Computed values

Cd7Sn [P4/mmm] was studied in RPBE, where its density of states within about 0.2 eV of the Fermi energy equals 0.378 states/eV per atom. Within PET-OMat-S (machine-learned potential), MgCaH4 [P2_1/m, #11] ((010) plane strained biaxially by -1.5%) is found to have a ΔE vs. the undeformed cell of 1.221 meV/atom and an avg. in-plane stress (+ = tension) of -1.218 GPa. Within GGA-PBEsol, ordered Ga0.5Al0.5P [Pmn2_1, #31] (remark: doubtful) is found to have an average electron effective mass of 0.34 m₀. NiCoSi2 [P4/mmm, #123] was studied in SCAN, where its V/N equals 10.4 Å³/atom. Within GGA-PBEsol, Mg2Pd3O8 [P63mc] (+3.38% shear strain between [1-100] and [0001]) (remark: doubtful: the k-points may have missed a band edge, or a crossing of bands) is found to have an orientationally averaged effective hole mass (harmonic average) of 4.357 m₀. Within MACE-MPA-0 (machine-learned potential), Al2Ga3InN6 [P-4m2, #115] is found to have a Voigt–Reuss–Hill shear modulus of 89.04 GPa, an E_VRH of 225.5 GPa, a C11 of 314.9 GPa, a C12 of 36.05 GPa, a C13 of 128.0 GPa and a C33 of 231.7 GPa. Cd3Ni4Ge3 [P2/m, #10] (at a pressure of 15 GPa) was studied in GGA-PBEsol, where its V/N equals 13.9 Å³/atom. ordered Ba0.5Ca0.5TiO3 [P4/mmm, #123] was studied in GGA-PBE, where its computed smallest direct gap equals 2.026 eV. Ti5CN4 [I4/m, #87] ((001) plane strained biaxially by +1.6%) was studied in CHGNet 0.3.0 (machine-learned potential), where its ΔE vs. the undeformed cell equals 5.948 meV/atom and its avg. in-plane stress (+ = tension) equals 5.922 GPa. Within GGA-PBEsol, ordered AlP0.5As0.5 [P-4m2, #115] is found to have a C33 of 117.2 GPa, a C44 of 55.14 GPa, a Poisson's ratio νH in the Hill approximation of 0.273, a Vickers hardness predicted by an empirical model of 6.421 GPa, a polycrystalline longitudinal elastic wave velocity vl of 6.664 km s⁻¹ and a polycrystalline transverse sound velocity of 3.725 km s⁻¹. ordered Hf0.8Zr0.2N [R-3m, #166] was studied in GGA-PBEsol, where its V/N equals 11.4 Å³/atom. Within PET-MAD-S 1.6 (machine-learned potential), B3NPAs [P3m1, #156] (remark: without LO-TO splitting) is found to have a highest Γ-point phonon frequency of 1011 cm⁻¹. Within GGA-PBE, HfO2 [Pca2_1, #29] is found to have a V/N of 11.2 Å³/atom. In the lab, HfO2 (P21/c) shows a volume of 11.53 Å³/atom (diffraction). Within GGA-PBEsol, HgCd5Se6 [Cm, #8] (+2.4% [100] uniaxial strain) is found to have a computed smallest direct gap of 0.194 eV. Within PET-OMat-S (machine-learned potential), HgGa2As2 [Cmmm] is found to have a V/N of 22.1 Å³/atom. ordered Hf0.5Zr0.5O2 [Pmn2_1, #31] (at a pressure of 20 GPa) was studied in optB88-vdW, where its computed band gap Eg equals 4.05 eV. MoSn3S8 [R-3m] (-1.2% biaxial strain in the (0001) plane) was studied in PET-MAD-S 1.6 (machine-learned potential), where its V/N equals 23.2 Å³/atom. Within PBE+U, Nb2MnNa2O7 [Cmcm, #63] is found to have a cell length a of 19.83 angstrom, a cell parameter along the b axis of 5.459 angstrom and a c-axis lattice parameter of 5.732 angstrom. Ti2ZrBa3O9 [Pmm2, #25] ((001) plane strained biaxially by +1.2%) was studied in r²SCAN, where its cell length a equals 4.126 angstrom, its cell parameter along the b axis equals 12.25 angstrom, its c-axis lattice parameter equals 4.118 angstrom, its ρ equals 5.929 g cm⁻³, its avg. NN distance rNN equals 2.134 angstrom and its shortest Zr–neighbor distance in the first coordination shell equals 2.051 angstrom. Within GGA-PBEsol, ordered Ge0.25Si0.75 [R3m, #160] ((0001) plane strained biaxially by +0.75%) is found to have a V/N of 20.9 Å³/atom. Within GW (G0W0@PBE), ordered Si0.5Ge0.5 [Imm2, #44] is found to have a computed smallest direct gap of 0.964 eV. Within GFN1-xTB (tight binding), AlGa2As3 [Cc, #9] is found to have a bulk modulus K of 59 GPa. Within LAK, PtSb [Fm-3m, #225] is found to have a V/N of 21.9 Å³/atom. Measurements on PtSb (P63/mmc) find a volume of 20.10 Å³/atom (diffraction). Sc3BSn [Pm-3m] was studied in PET-OMAD-S (machine-learned potential), where its polycrystalline longitudinal elastic wave velocity vl equals 6.238 km s⁻¹, its polycrystalline transverse sound velocity equals 3.898 km s⁻¹ and its Debye temperature (elastic) equals 475.1 K.